First-principles data

| crystal | space group | method | volume per atom [A^3/atom] | observed |
|---|---|---|---|---|
| triclinic AgSnF6 | P-1 | r²SCAN | 15 | volume = 14.73 Å³/atom (diffraction) |
| trigonal KRu2O6 | P-31m | r²SCAN | 15 | - |
| monoclinic C7H6ClN5Zn | Cc | r2SCAN+rVV10 | 11 | volume = 11.95 Å³/atom (296 K, diffraction) |
| tetragonal Ag2MnAsSe4 | I-4 | r2SCAN+rVV10 | 26 | - |
| HfPdSi | P21/m | r²SCAN | 16 | HfPdSi (Pnma): volume = 16.05 Å³/atom (diffraction) |
| Ca3IrSi3 | Cmcm | r²SCAN | 21 | - |
| monoclinic Rb2EuGaSi4O12 | C2/c | r²SCAN | 16 | volume = 15.45 Å³/atom (293 K, diffraction) |
| tetragonal LiAgHgI4 | I-4 | r2SCAN+rVV10 | 36 | - |
| tetragonal Th2CuAuAl6 | P4mm | r²SCAN | 20 | - |
| tetragonal RhAuIn2 | P4/mmm | r²SCAN | 18 | - |
| Hf2Ti3Ga4 | P21/c | r²SCAN | 17 | - |
| monoclinic Sr3MgSn3 | C2/m | r²SCAN | 33 | - |
| rhombohedral K3Bi3NpS8 | R-3m | r2SCAN+rVV10 | 28 | - |
| orthorhombic ScRuSi2 | Pnma | r²SCAN | 15 | - |
| tetragonal Sr3LaMg4 | P4/mmm | r²SCAN | 36 | - |
| tetragonal LaRhPdIn2 | P4/nmm | r²SCAN | 22 | - |